Computed values

According to r2SCAN+rVV10, NaUS3 [P21/m] has a calculated smallest direct gap of 1.02 eV and a calculated energy gap including spin-orbit interaction of 0.78 eV.
According to HSE, Se4SnTl2U [P2/m] has a calculated smallest direct gap of 1.26 eV.
At the GW (G0W0@r2SCAN) level, BCl2CsO3Zn2 [R32] shows a calculated smallest direct gap of 7.49 eV, a Z(VBM) of 0.80, a Z factor at the conduction band edge of 0.86, a calculated energy gap including spin-orbit interaction of 6.95 eV and a calculated minimum direct band gap with spin-orbit coupling of 7.49 eV.
According to HSE, Na2UTeO7 [Ama2] has a calculated smallest direct gap of 3.90 eV, a calculated energy gap including spin-orbit interaction of 3.63 eV and a calculated minimum direct band gap with spin-orbit coupling of 3.67 eV.
At the HSE level, Rb3Np2PuS6 [C2/m] shows a calculated smallest direct gap of 1.66 eV.
At the HSE level, hexagonal delafossite copper scandium oxide shows a calculated smallest direct gap of 3.74 eV and a calculated energy gap including spin-orbit interaction of 3.66 eV. Experiment gives CuScO2 (3-layer polytype, R-3m) an optical gap of 3.88 eV (powder, UV-vis absorption spectra).
According to r2SCAN+rVV10, NaTlRuCl6 [C2] has a calculated smallest direct gap of 0.43 eV and a calculated energy gap including spin-orbit interaction of 0.36 eV.
According to r2SCAN+rVV10, HgIn2Te3Se [P1] has a calculated smallest direct gap of 0.91 eV and a calculated energy gap including spin-orbit interaction of 0.70 eV.
According to HSE, CrCsO8W2 [P-3m1] has a calculated smallest direct gap of 4.82 eV and a calculated energy gap including spin-orbit interaction of 4.63 eV.
According to HSE, Bi2CoO6Pd [P2_1/c] has a calculated smallest direct gap of 1.85 eV and a calculated energy gap including spin-orbit interaction of 1.79 eV.
According to HSE, BiPo2Rb [R-3m] has a calculated smallest direct gap of 1.01 eV and a calculated energy gap including spin-orbit interaction of 0.00 eV.
According to HSE, Ba6Nb2O11 [P1] has a calculated smallest direct gap of 4.94 eV and a calculated energy gap including spin-orbit interaction of 4.91 eV.